Relaxed structures from a DFT study of Ge on Se's site in Sb2Se3 (Pnma)

They can include metastable forms and reference structures, such as a clean host or a free molecule. Learned potentials proposed many of the starting structures, and made any amorphous part.

A periodic cell (GeSb24Se35, charge +4), relaxed in r2SCAN+rVV10:
60
Lattice="0 0 -11.609 0 -11.9659 0 -12.0115 0 0" pbc="T T T"
Sb -4.282 -4.995 -11.194
Sb -4.292 -8.993 -11.081
Sb -4.295 -0.991 -11.088
Se -10.513 -0.901 -10.864
Se -10.501 -9.125 -10.805
Se -10.511 -5.002 -10.843
Se -6.706 -5.007 -10.144
Sb -0.159 -10.991 -10.038
Se -6.677 -8.933 -9.973
Se -6.672 -1.085 -9.968
Ge -8.326 -10.998 -9.864
Sb -11.717 -7.024 -9.48
Sb -11.722 -2.979 -9.515
Se -3.467 -10.981 -9.295
Se -3.5 -6.994 -9.343
Se -3.499 -3.004 -9.349
Se -9.477 -7.029 -8.005
Se -9.486 -2.925 -8.029
Sb -5.629 -6.926 -7.697
Sb -5.621 -3.026 -7.695
Sb -5.613 -10.956 -7.63
Se -0.586 -4.971 -7.315
Se -0.609 -8.996 -7.224
Se -0.631 -0.932 -7.231
Sb -10.155 -4.97 -6.377
Se -4.444 -8.92 -6.344
Se -4.404 -4.978 -6.346
Se -4.443 -1.013 -6.349
Sb -10.354 -1.108 -6.063
Sb -10.34 -8.831 -6.019
Se -7.539 -11.023 -5.267
Sb -1.743 -10.93 -5.345
Sb -1.728 -6.908 -5.337
Sb -1.735 -2.98 -5.341
Se -7.553 -7.004 -5.152
Se -7.548 -3.067 -5.151
Se -11.273 -6.974 -4.334
Se -11.278 -2.935 -4.342
Se -11.417 -10.944 -4.178
Sb -6.325 -9.013 -3.936
Sb -6.325 -1.046 -3.931
Sb -6.349 -5.027 -3.738
Se -2.491 -8.895 -3.522
Se -2.33 -4.956 -3.504
Se -2.488 -1.026 -3.529
Se -8.624 -8.964 -2.373
Se -8.625 -1.052 -2.371
Se -8.564 -5.01 -2.21
Sb -0.311 -8.878 -2.055
Sb -0.297 -1.031 -2.059
Sb -0.243 -4.957 -1.682
Se -5.375 -10.988 -1.531
Se -5.395 -7.024 -1.466
Se -5.394 -2.988 -1.469
Sb -7.843 -10.994 -0.972
Se -1.578 -10.919 -0.748
Se -1.521 -6.937 -0.54
Se -1.5 -2.944 -0.535
Sb -7.756 -6.948 -0.398
Sb -7.761 -3.084 -0.405

A periodic cell (GeSb24Se35, charge +3, atomic moments summing to 0.5 μB), relaxed in r2SCAN+rVV10:
60
Lattice="0 0 -11.609 0 -11.9659 0 -12.0115 0 0" pbc="T T T"
Sb -4.275 -4.911 -11.17
Sb -4.11 -0.943 -11.153
Sb -4.311 -8.897 -11.142
Se -10.55 -5.038 -10.897
Se -10.553 -9.135 -10.786
Se -10.527 -0.892 -10.833
Se -6.667 -8.933 -10.069
Se -6.645 -4.943 -10.087
Sb -0.253 -10.959 -10.006
Se -6.777 -0.935 -9.969
Sb -11.77 -7.052 -9.547
Sb -11.789 -3.072 -9.521
Se -3.442 -2.925 -9.35
Se -3.457 -10.928 -9.339
Se -3.448 -6.932 -9.35
Ge -9.001 -0.482 -8.837
Se -9.507 -7 -8.064
Se -9.483 -2.923 -8.132
Sb -5.596 -6.913 -7.771
Sb -5.618 -10.901 -7.696
Sb -5.616 -2.924 -7.747
Se -0.626 -9.012 -7.303
Se -0.572 -4.936 -7.336
Se -0.636 -0.957 -7.259
Se -4.443 -8.89 -6.352
Se -4.445 -4.915 -6.377
Se -4.454 -0.93 -6.361
Sb -10.195 -5.091 -6.266
Sb -10.311 -8.877 -6.171
Sb -10.371 -1.048 -6.018
Sb -1.757 -10.939 -5.419
Sb -1.759 -3.005 -5.412
Sb -1.782 -6.962 -5.34
Se -7.576 -10.974 -5.223
Se -7.571 -6.956 -5.183
Se -7.568 -2.987 -5.195
Se -11.228 -7.004 -4.467
Se -11.383 -10.951 -4.289
Se -11.331 -2.946 -4.32
Sb -6.426 -8.983 -3.813
Sb -6.4 -4.96 -3.806
Sb -6.424 -0.978 -3.815
Se -2.503 -1.005 -3.589
Se -2.416 -8.907 -3.539
Se -2.323 -4.994 -3.545
Se -8.606 -8.934 -2.238
Se -8.56 -4.942 -2.204
Se -8.602 -0.967 -2.241
Sb -0.3 -1.048 -2.194
Sb -0.262 -8.862 -1.939
Sb -0.184 -5.001 -1.75
Se -5.365 -10.941 -1.515
Se -5.382 -6.939 -1.474
Se -5.37 -2.926 -1.451
Se -1.576 -10.913 -0.781
Se -1.541 -6.939 -0.573
Se -1.445 -2.939 -0.625
Sb -7.752 -10.915 -0.522
Sb -7.737 -6.944 -0.385
Sb -7.751 -2.979 -0.425

A periodic cell (GeSb24Se35, charge -2), relaxed in r2SCAN+rVV10 with forces of up to 0.11 eV/Å left:
60
Lattice="0 0 -11.609 0 -11.9659 0 -12.0115 0 0" pbc="T T T"
Sb -4.311 -4.962 -11.259
Se -10.532 -9.025 -10.983
Sb -4.225 -9.041 -11.05
Se -10.499 -5.029 -10.995
Se -10.547 -1.019 -10.974
Sb -4.224 -0.906 -11.048
Se -6.648 -8.974 -10.062
Se -6.65 -1.002 -10.068
Se -6.615 -4.971 -10.038
Sb -11.837 -11 -9.651
Sb -11.661 -7.016 -9.604
Sb -11.682 -3.041 -9.618
Se -3.373 -10.97 -9.349
Se -3.42 -6.978 -9.339
Se -3.427 -2.969 -9.333
Se -9.59 -10.993 -8.119
Se -9.476 -7.006 -8.091
Se -9.496 -3.01 -8.1
Sb -5.575 -6.947 -7.806
Sb -5.591 -2.977 -7.81
Sb -5.927 -10.927 -7.446
Se -0.622 -8.983 -7.309
Se -0.618 -4.995 -7.323
Se -0.638 -0.999 -7.328
Se -4.474 -8.936 -6.375
Se -4.451 -4.95 -6.394
Se -4.49 -0.944 -6.392
Sb -10.235 -5.027 -6.288
Sb -10.212 -0.971 -6.262
Sb -10.165 -9.1 -6.233
Sb -1.723 -10.944 -5.453
Sb -1.715 -6.992 -5.385
Sb -1.729 -2.962 -5.362
Ge -7.724 -10.972 -5.324
Se -7.585 -6.986 -5.18
Se -7.589 -3.057 -5.199
Se -11.315 -10.983 -4.409
Se -11.34 -6.975 -4.342
Se -11.347 -3.002 -4.342
Sb -6.46 -0.975 -3.958
Sb -6.446 -9.038 -3.91
Sb -6.423 -5.013 -3.779
Se -2.449 -8.977 -3.591
Se -2.484 -4.977 -3.571
Se -2.46 -0.972 -3.587
Se -8.544 -8.985 -2.201
Se -8.573 -4.992 -2.21
Se -8.557 -0.995 -2.229
Sb -0.283 -8.92 -1.993
Sb -0.315 -4.949 -2.009
Sb -0.293 -0.98 -1.992
Se -5.369 -3.015 -1.46
Se -5.342 -10.967 -1.442
Se -5.361 -6.95 -1.44
Se -1.514 -10.923 -0.703
Se -1.529 -6.95 -0.677
Se -1.538 -2.938 -0.675
Sb -7.723 -11.003 -0.432
Sb -7.721 -7.038 -0.381
Sb -7.739 -2.985 -0.414

A periodic cell (GeSb24Se35), relaxed in r2SCAN+rVV10 with forces of up to 0.12 eV/Å left:
60
Lattice="0 0 -11.609 0 -11.9659 0 -12.0115 0 0" pbc="T T T"
Sb -4.248 -8.929 -11.174
Sb -4.206 -4.982 -11.209
Sb -4.219 -1.007 -11.203
Se -10.473 -5.015 -10.974
Se -10.416 -1.027 -10.996
Se -10.466 -8.987 -10.947
Se -6.65 -4.893 -10.147
Se -6.582 -1.002 -10.084
Se -6.59 -8.969 -10
Sb -11.623 -11.009 -9.651
Sb -11.679 -6.995 -9.6
Sb -11.632 -2.994 -9.625
Se -3.447 -10.975 -9.33
Se -3.491 -6.938 -9.298
Se -3.418 -2.983 -9.338
Se -9.469 -10.969 -8.011
Sb -5.677 -10.95 -8.02
Se -9.515 -6.977 -8.039
Se -9.49 -2.989 -8.046
Sb -5.608 -3.019 -7.856
Sb -5.658 -6.995 -7.743
Se -0.653 -8.962 -7.306
Se -0.645 -4.958 -7.293
Se -0.675 -0.975 -7.299
Se -4.507 -0.996 -6.453
Se -4.614 -9.013 -6.401
Se -4.471 -4.98 -6.37
Sb -10.268 -4.986 -6.259
Sb -10.285 -8.984 -6.221
Sb -10.274 -0.955 -6.224
Sb -1.786 -10.937 -5.408
Sb -1.761 -6.938 -5.373
Sb -1.743 -2.939 -5.352
Se -7.592 -7.084 -5.152
Se -7.576 -3.159 -5.178
Ge -8.038 -11.302 -4.7
Se -11.408 -10.946 -4.359
Se -11.391 -6.969 -4.317
Se -11.381 -2.974 -4.278
Sb -6.145 -1.155 -4.213
Sb -6.324 -5.117 -3.926
Sb -6.425 -9.154 -3.83
Se -2.534 -8.951 -3.568
Se -2.493 -0.949 -3.551
Se -2.502 -4.962 -3.547
Se -8.569 -0.615 -2.529
Se -8.547 -8.912 -2.19
Se -8.472 -5.027 -2.202
Sb -0.388 -8.922 -1.987
Sb -0.335 -4.935 -2.001
Sb -0.313 -0.945 -1.998
Se -5.242 -3.021 -1.451
Se -5.321 -10.932 -1.436
Se -5.32 -6.979 -1.384
Se -1.523 -10.922 -0.604
Se -1.541 -6.926 -0.62
Se -1.505 -2.928 -0.635
Sb -7.761 -10.963 -0.526
Sb -7.751 -6.986 -0.439
Sb -7.586 -3.112 -0.393

A periodic cell (GeSb24Se35, charge +2), relaxed in r2SCAN+rVV10:
60
Lattice="0 0 -11.609 0 -11.9659 0 -12.0115 0 0" pbc="T T T"
Sb -4.231 -8.814 -11.325
Sb -4.265 -0.915 -11.224
Sb -4.257 -4.87 -11.078
Se -10.496 -5.095 -10.91
Se -10.461 -1.043 -10.878
Se -10.388 -9.168 -10.827
Se -6.627 -8.815 -10.263
Sb -0.001 -11.065 -10.082
Se -6.634 -0.867 -10.095
Se -6.665 -4.907 -10.021
Sb -11.669 -7.116 -9.568
Sb -11.724 -3.063 -9.613
Se -3.361 -10.883 -9.481
Se -3.437 -6.913 -9.375
Se -3.506 -2.819 -9.246
Sb -5.66 -10.661 -8.282
Se -9.487 -7.087 -7.996
Se -9.52 -3.047 -8.036
Sb -5.795 -2.872 -7.904
Sb -5.602 -6.826 -7.801
Se -8.679 -11.065 -7.28
Se -0.643 -5.053 -7.291
Se -0.503 -9.084 -7.183
Se -0.531 -1.01 -7.25
Se -4.412 -8.832 -6.532
Se -4.524 -4.819 -6.435
Se -5.037 -0.491 -6.358
Sb -10.238 -5.046 -6.336
Sb -10.25 -1.181 -6.068
Sb -10.222 -8.903 -5.976
Ge -7.115 -11.295 -5.381
Sb -1.709 -11.033 -5.401
Sb -1.741 -7.041 -5.37
Sb -1.763 -3.071 -5.358
Se -7.514 -6.995 -5.254
Se -7.619 -3.105 -5.177
Se -11.392 -11.053 -4.197
Se -11.386 -6.983 -4.221
Se -11.426 -3.104 -4.226
Sb -6.141 -8.977 -4.141
Sb -6.305 -5.031 -3.943
Sb -6.579 -1.254 -3.606
Se -2.556 -1.067 -3.558
Se -2.454 -9.033 -3.543
Se -2.51 -5.045 -3.549
Se -8.431 -8.976 -2.44
Se -8.538 -4.939 -2.305
Sb -0.25 -8.927 -2.094
Sb -0.352 -1.136 -2.112
Se -8.704 -0.99 -2.146
Sb -0.383 -5.011 -1.883
Se -5.32 -10.932 -1.562
Se -5.296 -6.819 -1.495
Se -5.41 -2.991 -1.422
Se -1.504 -10.984 -0.736
Sb -7.767 -6.971 -0.672
Se -1.511 -7.046 -0.591
Se -1.569 -3.018 -0.562
Sb -7.705 -10.833 -0.519
Sb -7.798 -3.053 -0.4

A periodic cell (GeSb24Se35, charge +4), relaxed in r2SCAN+rVV10 with forces of up to 0.12 eV/Å left:
60
Lattice="0 0 -11.609 0 -11.9659 0 -12.0115 0 0" pbc="T T T"
Sb -4.172 -8.869 -11.169
Sb -4.174 -1.073 -11.138
Se -10.532 -5.048 -10.967
Se -10.438 -1.01 -10.989
Se -10.416 -9.097 -10.91
Sb -4.217 -4.997 -10.812
Se -6.645 -8.901 -10.254
Sb -11.989 -11.031 -10.175
Se -6.763 -4.965 -10.179
Se -6.66 -1.067 -10.242
Sb -11.692 -3.006 -9.655
Sb -11.689 -7.081 -9.586
Se -3.308 -10.993 -9.532
Se -3.569 -7.028 -9.193
Se -3.586 -2.936 -9.165
Sb -5.806 -10.942 -8.534
Se -9.507 -2.975 -8.053
Se -9.495 -7.057 -8.03
Sb -5.93 -7.019 -7.576
Sb -5.961 -2.938 -7.62
Se -0.627 -5.004 -7.359
Se -0.511 -9.059 -7.282
Se -0.566 -0.938 -7.301
Se -8.315 -10.859 -7.109
Se -4.725 -9.214 -6.594
Se -4.6 -4.956 -6.463
Se -4.897 -0.68 -6.503
Sb -10.213 -5.009 -6.389
Sb -10.261 -8.838 -5.989
Sb -10.323 -1.181 -6.034
Sb -1.727 -10.973 -5.497
Ge -6.526 -10.847 -5.482
Sb -1.77 -6.96 -5.454
Sb -1.796 -2.989 -5.464
Se -7.509 -7.11 -5.145
Se -7.526 -2.996 -5.12
Se -11.426 -3.043 -4.35
Se -11.433 -6.905 -4.309
Se -11.438 -10.986 -4.249
Sb -6.358 -5.04 -3.926
Se -2.559 -8.958 -3.636
Se -2.501 -4.976 -3.649
Se -2.564 -1.032 -3.643
Sb -6.167 -8.844 -3.355
Sb -6.208 -1.221 -3.405
Se -8.572 -0.943 -2.358
Se -8.545 -9.001 -2.323
Se -8.613 -5.025 -2.348
Sb -0.376 -8.882 -2.168
Sb -0.375 -1.087 -2.148
Sb -0.446 -4.983 -1.883
Se -5.466 -3.065 -1.627
Se -5.363 -10.983 -1.528
Se -5.391 -6.887 -1.524
Se -1.537 -10.962 -0.811
Se -1.591 -6.984 -0.62
Se -1.595 -2.958 -0.598
Sb -7.794 -10.986 -0.482
Sb -7.836 -6.901 -0.493
Sb -7.873 -3.112 -0.548

A periodic cell (GeSb24Se35, charge -1, atomic moments summing to 0.5 μB), relaxed in r2SCAN+rVV10:
60
Lattice="0 0 -11.609 0 -11.9659 0 -12.0115 0 0" pbc="T T T"
Sb -4.292 -4.954 -11.197
Sb -4.266 -8.967 -11.124
Sb -4.272 -0.968 -11.116
Se -10.51 -9.029 -10.98
Se -10.499 -5.04 -10.985
Se -10.524 -1.043 -10.977
Se -6.649 -8.971 -10.058
Se -6.635 -4.971 -10.036
Se -6.655 -0.98 -10.041
Sb -11.739 -11.01 -9.621
Sb -11.666 -7.025 -9.598
Sb -11.687 -3.038 -9.616
Se -3.466 -10.96 -9.327
Se -3.443 -6.969 -9.33
Se -3.449 -2.965 -9.315
Se -9.533 -10.997 -8.091
Se -9.478 -7.008 -8.072
Se -9.499 -3.024 -8.086
Sb -5.708 -10.915 -7.75
Sb -5.6 -6.923 -7.793
Sb -5.62 -2.971 -7.794
Se -0.622 -8.986 -7.308
Se -0.631 -4.999 -7.307
Se -0.633 -1.005 -7.321
Se -4.475 -8.938 -6.407
Se -4.46 -4.94 -6.376
Se -4.531 -0.925 -6.375
Sb -10.247 -5.02 -6.268
Sb -10.231 -1.006 -6.261
Sb -10.207 -9.051 -6.242
Sb -1.722 -10.957 -5.401
Sb -1.717 -6.989 -5.38
Sb -1.726 -2.975 -5.368
Ge -7.67 -10.985 -5.35
Se -7.561 -6.996 -5.171
Se -7.587 -3.067 -5.193
Se -11.315 -10.99 -4.366
Se -11.342 -6.997 -4.328
Se -11.346 -3 -4.332
Sb -6.376 -9.044 -3.917
Sb -6.435 -0.986 -3.938
Sb -6.39 -5.013 -3.841
Se -2.477 -8.983 -3.584
Se -2.483 -4.982 -3.576
Se -2.48 -0.979 -3.58
Se -8.519 -8.988 -2.253
Se -8.539 -4.985 -2.219
Se -8.553 -0.986 -2.242
Sb -0.327 -8.945 -1.976
Sb -0.324 -4.96 -2
Sb -0.328 -0.973 -1.978
Se -5.352 -10.965 -1.442
Se -5.355 -6.943 -1.409
Se -5.364 -2.997 -1.418
Se -1.559 -10.932 -0.656
Se -1.534 -6.948 -0.656
Se -1.54 -2.952 -0.659
Sb -7.75 -10.973 -0.451
Sb -7.747 -7.001 -0.418
Sb -7.757 -2.989 -0.423

A periodic cell (GeSb24Se35, charge +1, atomic moments summing to 0.6 μB), relaxed in r2SCAN+rVV10:
60
Lattice="0 0 -11.609 0 -11.9659 0 -12.0115 0 0" pbc="T T T"
Sb -4.242 -1.002 -11.273
Sb -4.259 -8.964 -11.245
Sb -4.222 -4.98 -11.211
Se -10.451 -4.984 -10.953
Se -10.414 -1 -10.963
Se -10.464 -8.949 -10.923
Se -6.679 -4.91 -10.203
Se -6.608 -1.032 -10.15
Se -6.596 -8.987 -10.04
Sb -11.613 -10.972 -9.617
Sb -11.684 -6.954 -9.596
Sb -11.628 -2.97 -9.613
Se -3.461 -11.001 -9.383
Se -3.502 -6.954 -9.353
Se -3.442 -3.015 -9.394
Sb -5.7 -10.928 -8.081
Se -9.451 -10.941 -7.987
Se -9.517 -6.943 -8.025
Se -9.479 -2.95 -8.013
Sb -5.626 -3.077 -7.9
Sb -5.641 -7.012 -7.768
Se -0.656 -8.932 -7.285
Se -0.645 -4.929 -7.256
Se -0.64 -0.937 -7.264
Se -4.479 -1.031 -6.534
Se -4.632 -9.05 -6.43
Se -4.464 -5.003 -6.403
Sb -10.296 -8.923 -6.227
Sb -10.273 -4.966 -6.224
Sb -10.254 -0.954 -6.22
Sb -1.771 -10.891 -5.341
Sb -1.76 -6.894 -5.342
Sb -1.723 -2.905 -5.322
Se -7.587 -7.098 -5.171
Se -7.533 -3.187 -5.168
Ge -7.931 -11.507 -4.558
Se -11.4 -10.921 -4.293
Se -11.384 -6.934 -4.303
Se -11.353 -2.934 -4.263
Sb -5.946 -1.303 -4.317
Sb -6.301 -5.155 -3.905
Sb -6.542 -9.132 -3.786
Se -2.539 -8.916 -3.527
Se -2.491 -4.925 -3.522
Se -2.47 -0.923 -3.508
Se -8.627 -0.682 -2.452
Se -8.493 -5.052 -2.255
Se -8.639 -8.941 -2.18
Sb -0.374 -8.896 -1.964
Sb -0.326 -4.914 -1.959
Sb -0.281 -0.919 -1.964
Se -5.368 -10.954 -1.453
Se -5.371 -7.055 -1.477
Se -5.273 -3.024 -1.525
Se -1.496 -10.893 -0.577
Se -1.535 -6.892 -0.596
Se -1.486 -2.914 -0.595
Sb -7.795 -10.987 -0.467
Sb -7.784 -6.981 -0.47
Sb -7.625 -3.094 -0.472

A periodic cell (GeSb24Se35, charge +3, atomic moments summing to 0.6 μB), relaxed in r2SCAN+rVV10 with forces of up to 0.10 eV/Å left:
60
Lattice="0 0 -11.609 0 -11.9659 0 -12.0115 0 0" pbc="T T T"
Sb -4.239 -8.831 -11.295
Sb -4.253 -0.942 -11.185
Sb -4.266 -4.909 -11.02
Se -10.41 -9.162 -10.882
Se -10.518 -5.095 -10.938
Se -10.476 -1.044 -10.925
Se -6.641 -8.818 -10.247
Sb -0.008 -11.063 -10.123
Se -6.647 -0.87 -10.098
Se -6.711 -4.928 -10.04
Sb -11.672 -7.128 -9.581
Sb -11.737 -3.058 -9.644
Se -3.353 -10.897 -9.49
Se -3.479 -6.926 -9.342
Se -3.542 -2.833 -9.229
Sb -5.696 -10.68 -8.318
Se -9.534 -3.053 -8.055
Se -9.487 -7.105 -8.018
Sb -5.849 -2.872 -7.871
Sb -5.678 -6.851 -7.763
Se -0.64 -5.064 -7.33
Se -0.571 -1.007 -7.302
Se -8.475 -11.041 -7.183
Se -0.509 -9.092 -7.218
Se -4.507 -8.87 -6.538
Sb -10.235 -5.068 -6.363
Se -4.567 -4.829 -6.448
Se -5.022 -0.481 -6.388
Sb -10.32 -1.244 -6.08
Sb -10.244 -8.9 -5.977
Sb -1.734 -11.04 -5.441
Sb -1.764 -7.037 -5.432
Sb -1.794 -3.083 -5.429
Ge -6.998 -11.293 -5.291
Se -7.514 -6.997 -5.231
Se -7.602 -3.042 -5.139
Se -11.416 -6.978 -4.276
Se -11.427 -3.089 -4.323
Se -11.426 -11.055 -4.222
Sb -6.168 -8.941 -3.968
Sb -6.336 -5.02 -3.911
Se -2.494 -9.025 -3.595
Se -2.505 -5.031 -3.604
Se -2.577 -1.089 -3.608
Sb -6.471 -1.285 -3.49
Se -8.464 -8.977 -2.431
Se -8.57 -4.948 -2.3
Se -8.676 -0.977 -2.181
Sb -0.303 -8.94 -2.14
Sb -0.394 -1.128 -2.13
Sb -0.414 -5.017 -1.874
Se -5.345 -10.932 -1.569
Se -5.319 -6.833 -1.509
Se -5.428 -3.031 -1.424
Se -1.535 -10.991 -0.776
Sb -7.783 -6.963 -0.645
Se -1.548 -7.036 -0.62
Se -1.606 -3.019 -0.579
Sb -7.739 -10.865 -0.521
Sb -7.817 -3.084 -0.394

A periodic cell (GeSb24Se35, charge +4), relaxed in r2SCAN+rVV10:
60
Lattice="0 0 -11.609 0 -11.9659 0 -12.0115 0 0" pbc="T T T"
Sb -4.201 -9.001 -11.236
Sb -4.203 -0.972 -11.23
Se -10.437 -8.98 -11.018
Se -10.405 -5.019 -10.974
Sb -4.033 -4.991 -11.001
Se -10.424 -1.052 -11.016
Se -6.683 -5.006 -10.377
Se -6.631 -8.933 -10.202
Se -6.619 -1.06 -10.185
Sb -11.576 -10.996 -9.668
Sb -11.653 -7.001 -9.673
Sb -11.639 -3.012 -9.682
Se -3.467 -10.974 -9.426
Se -3.492 -6.98 -9.334
Se -3.477 -3.019 -9.331
Se -9.409 -10.97 -8.077
Sb -5.657 -10.963 -7.969
Se -9.484 -6.984 -8.034
Se -9.471 -2.997 -8.042
Sb -5.697 -6.984 -7.651
Sb -5.692 -2.954 -7.67
Se -0.654 -8.999 -7.306
Se -0.636 -4.969 -7.277
Se -0.646 -0.938 -7.295
Se -4.5 -9.03 -6.486
Se -4.518 -0.92 -6.479
Sb -10.261 -8.916 -6.367
Se -4.448 -4.964 -6.42
Sb -10.244 -1.068 -6.377
Sb -10.316 -4.996 -6.15
Sb -1.811 -10.934 -5.45
Sb -1.742 -6.931 -5.371
Sb -1.743 -2.972 -5.373
Se -7.454 -7.047 -5.194
Se -7.455 -2.996 -5.19
Se -11.37 -6.991 -4.329
Se -11.373 -2.966 -4.326
Se -11.444 -10.963 -4.054
Ge -8.94 -10.979 -4.106
Sb -6.302 -5.016 -3.919
Se -2.524 -8.961 -3.582
Sb -6.264 -8.841 -3.596
Se -2.494 -4.964 -3.557
Sb -6.286 -1.187 -3.596
Se -2.525 -0.965 -3.577
Se -8.621 -9.108 -2.375
Se -8.635 -0.895 -2.375
Se -8.536 -5.008 -2.327
Sb -0.381 -8.921 -1.955
Sb -0.338 -4.947 -2.001
Sb -0.383 -0.977 -1.965
Se -5.4 -7.1 -1.75
Se -5.4 -2.901 -1.748
Se -5.348 -10.986 -1.452
Se -1.52 -10.921 -0.583
Se -1.542 -6.883 -0.577
Se -1.538 -3.004 -0.585
Sb -7.741 -6.886 -0.476
Sb -7.729 -3.131 -0.477
Sb -7.687 -10.981 -0.242

A periodic cell (GeSb24Se35, charge +4), relaxed in r2SCAN+rVV10:
60
Lattice="0 0 -11.609 0 -11.9659 0 -12.0115 0 0" pbc="T T T"
Se -10.44 -9.004 -11.08
Sb -4.154 -8.981 -11.095
Se -10.417 -1.048 -11.068
Se -10.425 -5.038 -11.049
Sb -4.05 -4.935 -10.96
Sb -4.083 -1.118 -10.995
Se -6.604 -4.967 -10.321
Se -6.618 -8.949 -10.152
Se -6.574 -1.057 -10.095
Sb -11.539 -11.009 -9.676
Sb -11.61 -7.022 -9.656
Sb -11.574 -3.028 -9.664
Se -3.443 -10.982 -9.322
Se -3.424 -6.967 -9.303
Se -3.465 -3.023 -9.184
Sb -5.824 -11.11 -8.173
Se -9.499 -7.009 -8.059
Se -9.422 -10.982 -8.038
Se -9.466 -3.009 -8.028
Sb -5.731 -6.841 -7.923
Sb -5.858 -2.961 -7.56
Se -0.668 -8.984 -7.378
Se -0.648 -4.992 -7.339
Se -0.609 -0.998 -7.348
Se -4.574 -8.872 -6.62
Se -4.482 -4.952 -6.469
Se -4.694 -0.893 -6.472
Sb -10.35 -8.967 -6.257
Sb -10.267 -1.008 -6.261
Sb -10.305 -5.011 -6.245
Ge -6.761 -9.324 -5.587
Sb -1.787 -10.998 -5.415
Sb -1.769 -6.947 -5.422
Sb -1.746 -2.995 -5.421
Se -7.61 -7.048 -5.196
Se -7.439 -3.094 -5.097
Se -11.416 -7.011 -4.35
Se -11.454 -10.968 -4.327
Se -11.401 -3 -4.339
Sb -6.204 -5.142 -3.918
Se -2.63 -8.978 -3.617
Se -2.53 -4.979 -3.612
Se -2.571 -1.007 -3.611
Sb -6.207 -1.264 -3.536
Sb -5.954 -9.093 -2.968
Se -8.5 -5.082 -2.37
Se -8.535 -0.966 -2.33
Se -8.438 -9.091 -2.236
Sb -0.476 -8.955 -1.995
Sb -0.386 -4.964 -2.026
Sb -0.412 -0.97 -2.03
Se -5.378 -2.986 -1.661
Se -5.337 -7.014 -1.539
Se -5.322 -11.064 -1.376
Se -1.569 -10.952 -0.607
Se -1.587 -6.932 -0.639
Sb -7.84 -3.141 -0.628
Se -1.543 -2.966 -0.635
Sb -7.822 -6.988 -0.414
Sb -7.825 -11.073 -0.336

A periodic cell (GeSb24Se35, charge +3, atomic moments summing to 0.5 μB), relaxed in r2SCAN+rVV10:
60
Lattice="0 0 -11.609 0 -11.9659 0 -12.0115 0 0" pbc="T T T"
Sb -4.19 -0.987 -11.256
Sb -4.192 -8.944 -11.247
Sb -4.061 -4.97 -11.087
Se -10.442 -8.993 -11.05
Se -10.419 -5.03 -11.031
Se -10.425 -1.043 -11.045
Se -6.672 -4.992 -10.371
Se -6.628 -8.927 -10.222
Se -6.612 -1.029 -10.203
Sb -11.586 -11.001 -9.7
Sb -11.649 -7.008 -9.701
Sb -11.625 -3.014 -9.7
Se -3.456 -10.954 -9.449
Se -3.515 -6.957 -9.372
Se -3.511 -3.007 -9.376
Se -9.432 -10.968 -8.08
Se -9.501 -6.989 -8.072
Se -9.485 -3.007 -8.071
Sb -5.633 -10.944 -7.982
Sb -5.738 -6.956 -7.66
Sb -5.735 -2.947 -7.667
Se -0.664 -8.99 -7.336
Se -0.637 -4.973 -7.318
Se -0.66 -0.964 -7.339
Se -4.504 -8.987 -6.512
Se -4.453 -4.947 -6.461
Se -4.519 -0.921 -6.503
Sb -10.278 -1.043 -6.354
Sb -10.285 -8.956 -6.346
Sb -10.291 -5.013 -6.235
Sb -1.854 -10.937 -5.445
Sb -1.745 -6.94 -5.416
Sb -1.747 -2.973 -5.417
Se -7.45 -7.029 -5.202
Se -7.454 -2.971 -5.206
Se -11.388 -6.99 -4.353
Se -11.385 -2.972 -4.358
Se -11.402 -10.962 -4.301
Ge -8.756 -10.98 -4.055
Sb -6.293 -4.993 -3.905
Se -2.553 -8.957 -3.61
Sb -6.258 -8.888 -3.635
Se -2.505 -4.967 -3.597
Sb -6.292 -1.082 -3.645
Se -2.551 -0.975 -3.607
Se -8.598 -9.073 -2.381
Se -8.612 -0.906 -2.373
Se -8.518 -4.987 -2.339
Sb -0.339 -4.949 -2.056
Sb -0.388 -8.946 -2.035
Sb -0.385 -0.963 -2.048
Se -5.363 -7.051 -1.727
Se -5.354 -2.926 -1.7
Se -5.36 -10.969 -1.489
Se -1.528 -6.916 -0.651
Se -1.525 -10.93 -0.636
Se -1.515 -2.974 -0.646
Sb -7.703 -6.867 -0.491
Sb -7.679 -3.112 -0.475
Sb -7.68 -10.964 -0.251
